Calculated properties

orthorhombic tantalum trialuminide (Cmmm, #65) by PBEsol -> volume per atom 16.1 Å³ per atom [experiment: TaAl3 (I4/mmm): volume 15.75 Å³/atom (293 K, diffraction)]
Bi2Sb2Se3Te3 (Cm), -1% uniaxial strain along [010] by PET-OMat-S+D3(BJ) (machine-learned potential) -> volume per atom 30.1 Å³ per atom
trigonal YInAlN3 (P3m1, #156), -1% isotropic strain within the (0001) plane by PBEsol -> volume per atom 11.6 Å³ per atom
NaAu4Sb2 (R-3m) by PET-OMAD-S (machine-learned potential) -> volume per atom 21.7 Å³ per atom
trigonal Al3PAs2 (P3m1, #156) by PET-OMAD-S (machine-learned potential) -> volume per atom 22.0 Å³ per atom
hexagonal La2LuScO6 (P-6m2, #187) by SevenNet-l3i5 (machine-learned potential) -> volume per atom 15.7 Å³ per atom
tetragonal ZrTi3O8 (P-4m2, #115), uniaxial strain ε = -1.5% along [110] by rigid-ion Morse (force field) -> volume per atom 12.2 Å³ per atom
cubic KLaTiNbO6 (F-43m, #216) by PBEsol -> volume per atom 12.3 Å³ per atom
hexagonal tantalum monophosphide (P-62m, #189) by vdW-DF-cx -> volume per atom 17.7 Å³ per atom
cubic LiMgAuSn (F-43m, #216) by PBEsol -> volume per atom 18.0 Å³ per atom [experiment: volume 16.89 Å³/atom (diffraction)]
YFe8Al4 (I4/mmm) by PBE -> volume per atom 13.7 Å³ per atom
Ti4Ge3C (Pm) by PET-OMAD-S (machine-learned potential) -> volume per atom 16.5 Å³ per atom
Co3SSe2 (P4/nmm) by rev-vdW-DF2 -> volume per atom 16.8 Å³ per atom
trigonal MgZnPI (P3m1, #156) by PET-OMat-S (machine-learned potential) -> volume per atom 29.4 Å³ per atom
tetragonal silicon(IV) oxide (P41212, #92), at 4 GPa by SevenNet-0 (machine-learned potential) -> volume per atom 12.7 Å³ per atom [experiment: SiO2 (P41212) at ambient pressure: volume 14.11 Å³/atom (10 K, diffraction)]
trigonal In2Ag4Cl5Br (P3m1, #156), +2% isotropic strain within the (10-10) plane by PBE -> volume per atom 32.8 Å³ per atom